Computed values

orthorhombic VNi3 (Pmmn) was studied in r²SCAN, where its DOS near EF (about ±0.4 eV) equals 0.824 states/eV per atom.
Within rSCAN, tetragonal LaYAl2O6 (P4/mmm) (superlattice with 1/1 periodicity) is found to have an electron effective mass of 0.52 m_e.
Within N12, rhombohedral BaSrGaNbO6 (R-3m) (superlattice with 2/2 periodicity) (remark: doubtful) is found to have an electron effective mass of 1.45 m_e.
trigonal MnSeS (P3m1) (superlattice with 3/3 periodicity) was studied in HSE, where its largest local spin magnetic moment μ_spin equals 3.623 μB.
Within r²SCAN, monoclinic BaSrCu2Ge4 (C2/m) (superlattice with 2/2 periodicity) is found to have a DOS near EF (about ±0.4 eV) of 0.367 states/eV per atom.
orthorhombic Co3Ni3Pt2 (Pmmn) (superlattice with 2/2 periodicity) was studied in r²SCAN, where its magnetic moment per atom equals 1.11 μB/atom.
Within HSE, orthorhombic AuCu2 (Cmcm) is found to have a DOS near EF (about ±0.4 eV) of 0.230 states/eV per atom.
Within GGA-PBEsol, orthorhombic HfZrCdC (Amm2) (superlattice with 1/1 periodicity) is found to have a formation enthalpy of -0.65 eV/atom.
Within HSE, LaSc3P4 (Cmmm) is found to have a calculated band-gap energy of 0.00 eV.
rhombohedral Cr3Mo3Ge2 (R32) (superlattice with 1/1 periodicity) was studied in SevenNet-0 (machine-learned potential), where its formation enthalpy equals -0.19 eV/atom.
chalcopyrite copper indium sulfide (I-42d) was studied in GGA-PBEsol, where its formation enthalpy equals -0.52 eV/atom. In the lab, it shows a formation enthalpy of -221.7 kJ/mol.
PdAu (P-3m1) (3 + 3 superlattice) was studied in GGA-PBEsol, where its average volume per atom equals 16.0 Å^3/atom.
Within r²SCAN, HfAuIn (F-43m) is found to have an average volume per atom of 22.1 Å^3/atom.
Within GGA-PBEsol, MnNiSi (Pnma) is found to have a formation enthalpy of -0.52 eV/atom.
trigonal SrPbH2O2ClBr (P3m1) (superlattice with 1/1 periodicity) was studied in LDA, where its formation enthalpy equals -1.91 eV/atom.
Within GGA-PBEsol, tetragonal Na2SrCaSb2 (P-4m2) (superlattice with 4/4 periodicity) is found to have a formation enthalpy of -0.76 eV/atom.
Ga2AsP (Pmc21) (1 + 1 superlattice) was studied in HSE, where its average volume per atom equals 21.6 Å^3/atom.
monoclinic AgCdInS3 (Cm) was studied in HSE, where its average volume per atom equals 25.1 Å^3/atom.
A freestanding sheet of InSb2Se (bilayer, parallel stacking, Sb over Se) was studied in HSE06+D3(BJ), where its calculated band-gap energy equals 0.00 eV.
tetragonal TiAuGeSi (P4/nmm) was studied in LDA, where its reflectance R at λ = 589 nm equals 61.80 %, its refractive index n (λ = 193 nm) equals 1.170 and its k at 193 nm equals 2.484.
tetragonal Fe2Co4AlGa (P4/mmm) (superlattice with 1/1 periodicity) was studied in AM05, where its DOS near EF (about ±0.4 eV) equals 0.489 states/eV per atom, its electron spin polarization in an energy window around EF equals -10.15 % and its largest local spin magnetic moment μ_spin equals 2.778 μB.
Within r2SCAN+SOC, MoSi2-type Cr2Al is found to have a DOS near EF (about ±0.4 eV) of 0.714 states/eV per atom.
monoclinic Zr2PtCo3Si2Ge2 (Pm) (superlattice with 2/2 periodicity) was studied in MS0 (remark: doubtful: it includes the strain energy of another functional's geometry), where its formation enthalpy equals -0.70 eV/atom.
tetragonal Ba2HgSn (P4/mmm) was studied in HSE (remark: doubtful: it includes the strain energy of another functional's geometry), where its formation enthalpy equals -0.63 eV/atom.
Within SevenNet-0 (machine-learned potential), tetragonal ScRh2NiC (P4/mmm) is found to have an elastic modulus C44 of 23.04 GPa, a frequency of the highest optical mode at Γ in the computed cell of 434.9 cm-1, an isotropic Poisson ratio (VRH) of 0.413, a polycrystalline longitudinal elastic wave velocity vl of 5.516 km s⁻¹, a polycrystalline transverse sound velocity of 2.118 km s⁻¹ and an elastic-constant Debye temperature TD of 302.5 K.
Within r²SCAN, trigonal TiNbC (P3m1) (superlattice with 3/3 periodicity) is found to have an average volume per atom of 13.7 Å^3/atom.
Within HSE, monoclinic MgZnPN3 (Cm) (superlattice with 1/1 periodicity) is found to have a crystal density of 4.240 g/cm3, a mean distance to the closest neighbouring atom of 1.762 Å, an a of 5.534 Å, a b lattice parameter of 9.520 Å, a c-axis length of 4.837 Å and an interaxial angle β in the conventional cell of 90.32 degrees.
orthorhombic ordered TiI2.5Br0.5 (Amm2) was studied in PBEsol+DMFT, where its highest long-lived on-site d-electron moment in the paramagnetic (PM) phase equals 0.681 μB, its largest instantaneous d-shell magnetic moment equals 1.546 μB and its mass enhancement factor equals 1.763.
Within r2SCAN-L, tetragonal TiFe2Ga (P4/mmm) is found to have a DOS near EF (about ±0.4 eV) of 1.002 states/eV per atom and a largest local spin magnetic moment μ_spin of 0.329 μB.
Within MS-PBEl, Co3Ga (I4/mmm) (remark: doubtful: it includes the strain energy of another functional's geometry) is found to have a formation enthalpy of -0.18 eV/atom.
Within MACE-MPA-0 (machine-learned potential), AgCuCdSnSe2S2 (P-4) (2 + 2 superlattice) is found to have a formation enthalpy of -0.36 eV/atom.
Within SevenNet-0 (machine-learned potential), tetragonal ordered NdCd0.5Hg0.5 (P4/mmm) (superlattice with 1/1 periodicity) is found to have a K0 of 55 GPa.